First-principles data

hybrid DFT (HSE06) predicts that K2Cr2O7 (C2/c) has a cell parameter a of 13.26 Å, a lattice parameter b of 7.508 Å and a unit-cell parameter c of 7.509 Å. In the lab, it shows a = 13.06, b = 7.37, c = 7.43 Å (X-ray diffraction, on the paper's own axes).

DFT (PBEsol) predicts that Al2AsSb (Amm2) has a cell parameter a of 15.91 Å, a lattice parameter b of 5.394 Å, a unit-cell parameter c of 5.723 Å, a mass density of 5.085 g/cm3, an average distance from each atom to its closest neighbor of 2.648 Å and a smallest interatomic separation of 2.597 Å.

DFT (r2SCAN) gives a substitutional Zn impurity at the Ni site in MoPtNi4 (F-43m, no. 216) (1 in 16) a cell parameter a of 6.593 Å, an average distance from the dopant site to its 6 nearest neighbors of 2.332 Å and an atomic volume change ΔΩ/Ω0 of 0.951 %.

DFT (r2SCAN) predicts that a substitutional Cd impurity at the Au site in Ti2VAu (P4/mmm, no. 123) (1 in 8) has a cell parameter a of 3.156 Å, a unit-cell parameter c of 6.390 Å, an average distance from the dopant site to its 14 nearest neighbors of 2.981 Å and an atomic volume change ΔΩ/Ω0 of 0.682 %.